Computed values

| Formula | Space group | System | experimental value | Functional | Remark | Result |
|---|---|---|---|---|---|---|
| Ba2FeNbO6 | P4/mmm | started as P4/mmm | - | MACE-MPA-0 (machine-learned potential) | not the ground state | volume 14.0 Å³/atom |
| O6Sr2TiZr | P4/mmm | - | - | HSE06 | - | calculated smallest direct gap 3.664 eV |
| GeIrNiSi | P2_1/m | - | - | r²SCAN | doubtful: it includes the strain energy of another functional's geometry | formation energy -0.48 eV/atom |
| CdHgS2 | R3m | +0.5% uniaxial strain along [11-20] | - | PET-MAD-S 1.6 (machine-learned potential) | without LO-TO splitting | highest zone-center phonon frequency 289 cm-1 |
| fcc H3Y | - | - | a = 5.28 Å (fcc, high-pressure phase, extrapolated to ambient pressure, X-ray diffraction); H3Y (hexagonal, P-3c1): density = 3.946 g/cm³ | PBEsol | - | lattice constant a 5.101 Å; density 4.600 g/cm³; mean distance to the nearest neighbour 2.209 Å; shortest distance from H to its first shell of neighbours 2.209 Å; longest distance from H to its first shell of neighbours 2.209 Å |
| AlInN2 | P3m1 | P3m1 order with 12% unlike pairs | - | PBE | - | energy relative to the P3m1 order with 25% unlike pairs -0.168 meV/atom |
| C2HfSi | P3m1 | - | - | optB88-vdW | - | calculated band gap 1.01 eV |
| Mo3S8W | Imm2 | - | - | TPSS | - | calculated smallest direct gap 1.540 eV |
| InGaSe3 | R-3 | - | - | r²SCAN | - | volume 23.6 Å³/atom |
| Li2FeO2 | Immm | - | - | PBEsol | - | calculated band gap 0.00 eV |
| K2NiF4-type Ba2O4Pb | - | +5.4% shear strain between [001] and [110] | - | PBEsol+D3(BJ) | - | calculated smallest direct gap 1.516 eV |
| Ge2NiRu | P2_1 | at 8 GPa | - | PBE | - | longest distance from Ru to its first shell of neighbours 2.996 Å; change in volume -4.385 % |
| CoFe6Mn | Pmm2 | at 12 GPa | - | PBE | - | density of states within about 0.2 eV of the Fermi level 1.205 states/eV per atom |
| STeTi | P-3m1 | - | - | PBE+D3(BJ) | - | density of states within about 0.2 eV of the Fermi level 0.571 states/eV per atom |
| Hg2SSe | R-3m | - | - | PBE | - | density 9.232 g/cm³; mean distance to the nearest neighbour 2.827 Å; lattice constant a 4.019 Å; lattice constant c 19.76 Å; mean distance from the Hg site to its 6 nearest neighbours 2.846 Å |
| CO2Ti2 | I-4m2 | - | - | r²SCAN | - | calculated band gap 1.27 eV |
| sphalerite-type CdTe | - | +1.6% uniaxial strain along [001] | - | MACE-MPA-0 (machine-learned potential) | - | lowest optical phonon at the zone centre (negative if imaginary) 122.1 cm⁻¹ |
| 24R-CSi | - | +1.2% shear strain between [0001] and [1-100] | unstrained CSi (4H, P63mc): hole mass = 1 m_e (density-of-states) | PBE+D3(BJ) | - | hole mass (harmonic mean over directions) 0.644 m_e |
| CoCu2Se4Sn | C2 | +1% biaxial strain in the (001) plane | - | PBEsol | - | net magnetic moment 0.00 μB/atom |
| Ca2AlNbS6 | R3 | - | - | PBE | - | volume 23.8 Å³/atom |
| Br2Cl2GaIn | C2/m | +2% biaxial strain in the (100) plane | - | rev-vdW-DF2 | - | volume 27.6 Å³/atom |
| GaIn2SnTi12 | P-6m2 | - | - | PBEsol | - | formation energy -0.26 eV/atom |
| NiAuSn8 | C222 | +1.2% biaxial strain in the (100) plane | - | PBEsol | - | longest distance from Ni to its first shell of neighbours 2.719 Å; strain normal to the (100) plane -0.752 % |
| Hf2NbO6 | P-3m1 | -3.6% uniaxial strain along [0001], other dimensions held | - | PBE | doubtful: the average over energy may be far from the value at the Fermi level itself, and can even change the other way | density of states within about 0.2 eV of the Fermi level 0.700 states/eV per atom |
| MoN3TiZr | P3m1 | - | - | SevenNet-0 (machine-learned potential) | - | elastic constant C44 97.85 GPa; Poisson's ratio (Hill average) 0.391; longitudinal speed of sound in a polycrystal 6.677 km/s; transverse speed of sound in a polycrystal 2.825 km/s; elastic Debye temperature 432.8 K |
| ScYN2 | C2/m | - | - | PET-OMat-S (machine-learned potential) | - | formation energy -1.82 eV/atom |
| KO6ScZr2 | Pmm2 | - | - | LAK | - | formation energy -3.38 eV/atom |
| MoSe3TeW | P3m1 | - | - | SevenNet-l3i5 (machine-learned potential) | doubtful: it includes the strain energy of another functional's geometry | formation energy -0.49 eV/atom |
| Cd2SeTe | Pmn2_1 | +4.5% shear strain between [001] and [100] | - | Stillinger-Weber (force field) | - | energy relative to the unstrained cell 4.323 meV/atom; shear stress 0.996 GPa |
| AsBrCd2 | P3m1 | - | - | SevenNet-0 (machine-learned potential) | - | shear modulus (Hill average) 4.87 GPa; Young's modulus (Hill average) 13.13 GPa; elastic constant C11 43.16 GPa; elastic constant C12 27.68 GPa; elastic constant C13 4.09 GPa; elastic constant C33 11.07 GPa |
| ε-MoO3 | - | -0.8% uniaxial strain along [010] | unstrained MoO3 (orthorhombic alpha-MoO3, Pnma): band gap = 3.2 eV | r2SCAN+rVV10 | - | calculated band gap 2.39 eV |
| Hf4VC5 | R-3m | - | - | PBE | doubtful: it includes the strain energy of another functional's geometry | formation energy -0.85 eV/atom |